Simulation summary

tetragonal bismuth iron oxide (P4mm) | r²SCAN+U | net magnetization: 0.00 μB per atom [lab value: BiFeO3 (perovskite): saturation moment per atom 0.01 μB (in a saturating field, 5 K, weak ferromagnetism of canted antiferromagnet, epitaxial film, SQUID magnetometry)]
monoclinic Fe3CoO6 (C2) | r²SCAN+U | net magnetization: 0.00 μB per atom
tetragonal Fe2BaP2 (I4/mmm) | r2SCAN meta-GGA | net magnetization: 0.00 μB per atom
full-Heusler MnCo2Ge | r2SCAN meta-GGA | net magnetization: 1.25 μB per atom [lab value: saturation moment per atom 1.25 μB (polycrystal, 4.2 K, magnetisation at 70 kOe)]
BaMgGeO4 (P63) | r2SCAN meta-GGA | net magnetization: 0.00 μB per atom
rhombohedral WCr3O6 (R-3) | r²SCAN+U | net magnetization: 0.00 μB per atom
layered lithium chromite | r²SCAN+U | net magnetization: 0.00 μB per atom
YZnAsO (R-3m) | r2SCAN meta-GGA | net magnetization: 0.00 μB per atom